## SnGeO₄ in Cmmm, orthorhombic, (001) in-plane biaxial strain of +1%
PET-MAD-S 1.6 (machine-learned potential) results
lowest optical phonon frequency at Γ (imaginary shown as negative): 140.0 cm-1

## Cd6S2Se3Te in P3m1
DFT-PBE results
remark: doubtful: so small a gap may close between the k-points
calculated energy band gap: 0.0 eV

## Hg₂TeS in R3̄m, rhombohedral
DFT-PBE results
volume per atom: 25 Å³ per atom

## FeCoB in Amm2, orthorhombic
DFT-PBE results
volume per atom: 9 Å³ per atom

## B20 CoGe in P2₁3, cubic, 6 GPa
DFT (LDA) results
lowest optical phonon frequency at Γ (imaginary shown as negative): 152.6 cm-1

## NiAlF₅ in C2/m, monoclinic, (001) in-plane biaxial strain of +1.6%
DFT-r2SCAN results
magnetic moment per atom: 0.0 μB/atom

## ZnSiO₃ in C2/m, monoclinic, (010) in-plane biaxial strain of -0.8%
DFT-PBE results
lattice parameter a: 12.21 Å
b-axis lattice constant: 2.872 Å
lattice parameter c: 5.774 Å
density: 4.817 g/cm^3
average nearest-neighbor distance ⟨dNN⟩: 1.776 Å
shortest Zn–X distance (X in the first shell): 1.913 Å
experimental value: unstrained ZnSiO3 (amorphous): density 3.86 g/cm³ (glass)

## GeSi₃O₈ in C2/m, monoclinic
PBE+D3(BJ) results
effective mass of electrons: 0.44 m_e

## MoSeTe in P-6m2, +3% shear strain between [11-20] and [0001]
rVV10 results
lowest optical phonon frequency at Γ (imaginary shown as negative): 21.34 cm-1

## NaBiSSe in I4₁md, tetragonal
DFT-PBEsol results
remark: doubtful: the k-points may have missed a band edge, or a crossing of bands
calculated energy band gap: 0.6 eV

## Co₇Ni in Pmm2, orthorhombic, (001) in-plane biaxial strain of +0.75%
PET-OMat-S (machine-learned potential) results
ΔE vs. the undeformed cell: 1.250 meV per atom
average in-plane stress (σxx + σyy)/2 (tensile > 0): 2.466 GPa

## MnTe in P6₃/mmc, hexagonal, (0001) in-plane biaxial strain of +2%
DFT-PBEsol results
average Fermi velocity: 3.219 10⁵ m/s
maximum local spin moment: 3.642 μB
ΔE vs. the undeformed cell: 2.921 meV per atom
average in-plane stress (σxx + σyy)/2 (tensile > 0): 1.363 GPa
experimental value: MnTe (P63/mmc): ordered moment 4.62 μB (for Mn, at 2 K, by neutron diffraction, on a single crystal)

## WVO₄ in P2₁/c, monoclinic, ferromagnetic order
LDA+U results
electronic DOS in a window of about ±0.4 eV centered on the Fermi energy: 0.393 states/eV per atom
degree of spin polarisation around EF: -4.21 %
maximum local spin moment: 1.929 μB

## Sr₂HfNbO₆ in P4/mmm, tetragonal
SevenNet-l3i5 (machine-learned potential) results
lowest optical phonon frequency at Γ (imaginary shown as negative): 31.97 cm-1

## VSi₂ in I4/mmm, tetragonal
DFT-r2SCAN results
electronic DOS in a window of about ±0.2 eV centered on the Fermi energy: 0.382 states/eV per atom
average Fermi velocity: 5.363 10⁵ m/s

## AlPTe4 in I222
r2SCAN+D3(BJ) results
density: 4.595 g/cm^3
average nearest-neighbor distance ⟨dNN⟩: 2.500 Å
lattice parameter a: 6.497 Å
b-axis lattice constant: 6.606 Å
lattice parameter c: 9.570 Å
mean Te-site bond distance (CN = 2): 2.550 Å

## Al₂CS in R3m, rhombohedral, +0.5% uniaxial strain parallel to [11̄00]
PET-OMAD-S (machine-learned potential) results
volume per atom: 15 Å³ per atom

## RuAl₂B₆ in R3̄m, rhombohedral
DFT-PBE results
density: 4.713 g/cm^3
average nearest-neighbor distance ⟨dNN⟩: 1.953 Å
lattice parameter a: 5.211 Å
lattice parameter c: 9.882 Å
mean Ru-site bond distance (CN = 12): 2.393 Å

## MnPd₃O₄ in Pm3̄n, cubic
PBE+U results
lattice parameter a: 5.767 Å

## Zr2TiS3Se3 in P3m1
PBE+D3(BJ) results
remark: doubtful
lattice parameter c: 17.36 Å

## Ge₃C in P6₃mc, hexagonal
DFT (LDA) results
ΔEf: 0.6 eV/atom

## Na₂CoGeO₄ in P3̄m1, trigonal
PET-OMat-S (machine-learned potential) results
C11: 177.3 GPa
C12: 42.66 GPa
C13: 22.15 GPa
C33: 198.3 GPa
C44: -308.7 GPa

## Zr3Ag3Au2 in Pmm2
AM05 results
remark: doubtful: it includes the strain energy of another functional's geometry
ΔEf: -0.2 eV/atom

## HfWO5 in Pmn21
DFT-r2SCAN results
remark: doubtful
orientationally averaged effective hole mass (harmonic average): 1.646 m_e